First-principles data

When wurtzite InP [P63mc] is calculated with GFN1-xTB (tight binding), the bulk modulus is 68 GPa. In the lab, InP (zincblende, F-43m) shows a bulk modulus of 71.1 GPa (300 K, derived from measured elastic constants, ultrasonic wave velocity). We ran PBE on rutile ZnF2 [P42/mnm] and found that its bulk modulus is 98 GPa. Experiment gives ZnF2 (P42/mnm) a bulk modulus of 110.54 GPa (rutile, 298 K, adiabatic, Hill average of single-crystal constants, ultrasonic pulse). We ran MACE-MPA-0 (machine-learned potential) on LiCu3In2 [P-6m2, hexagonal] and found that its bulk modulus is 54 GPa. We ran PET-OMAD-S (machine-learned potential) on Sc3GaAl2N6 [Cm, monoclinic] and found that its bulk modulus is 159 GPa. We ran r2SCAN on WC-type NbN and found that its bulk modulus is 332 GPa. As measured, NbN (hexagonal epsilon-NbN, P63/mmc) has a bulk modulus of 373.3 GPa (ceramic, 300 K, ultrasonic interferometry). When zinc-blende GaP [F-43m] is calculated with LDA, the bulk modulus is 90 GPa. Experiment gives GaP (F-43m) a bulk modulus of 88.7 GPa. We ran PET-OMAD-S (machine-learned potential) on K2TaSbO6 [Fm-3m, cubic] and found that its bulk modulus is 174 GPa. When B1 VC is calculated with LDA, the bulk modulus is 350 GPa. When PtPdCo2 [C2/m, monoclinic] is calculated with EAM (force field), the bulk modulus is 224 GPa. We ran PET-OMat-S (machine-learned potential) on Ti3Nb2WN6 [Cmmm] and found that its bulk modulus is 275 GPa. When In4AlBAs6 [P3m1, trigonal] is calculated with PET-OMAD-S (machine-learned potential), the bulk modulus is 60 GPa. When BAlN2 [P-4m2] is calculated with PET-MAD-S 1.6 (machine-learned potential), the bulk modulus is 270 GPa. When Ba2AsNbO6 [P4/mmm, tetragonal] is calculated with MACE-MPA-0 (machine-learned potential), the bulk modulus is 115 GPa. When KBiSn2O6 [P4/mmm, tetragonal] is calculated with MACE-MPA-0 (machine-learned potential), the bulk modulus is 142 GPa. When ZrSn2S4Se2 [P3m1, trigonal] is calculated with PET-OMat-S+D3(BJ) (machine-learned potential), the bulk modulus is 40 GPa. When Mg2SnSiO6 [R3, rhombohedral] is calculated with SevenNet-0+D3(BJ) (machine-learned potential), the bulk modulus is 165 GPa. When Cs3Cl2Br [P-6m2, hexagonal] is calculated with PBE+D3(BJ), the bulk modulus is 14 GPa. When NaLiAl2O4 [Pc, monoclinic] is calculated with MACE-MPA-0 (machine-learned potential), the bulk modulus is 71 GPa. We ran r2SCAN on B1 CsH and found that its bulk modulus is 10 GPa. Experiment gives CsH (Fm-3m) a bulk modulus of 8.1 GPa (Equation of state fit to V(P) over 0-0.8 GPa). When Nb2ZrRe [P2/m] is calculated with MACE-MPA-0 (machine-learned potential), the bulk modulus is 207 GPa. We ran PET-OMat-S (machine-learned potential) on KTiAsCl2 [P-6m2, hexagonal] and found that its bulk modulus is 33 GPa. When NaYSi2O6 [P4/mmm] (at 4 GPa) is calculated with PBEsol, the bulk modulus is 255 GPa. We ran SevenNet-l3i5 (machine-learned potential) on AgNiAl [R3m] and found that its bulk modulus is 121 GPa. We ran PBEsol on Ge9Si [I-4m2, tetragonal] and found that its bulk modulus is 70 GPa.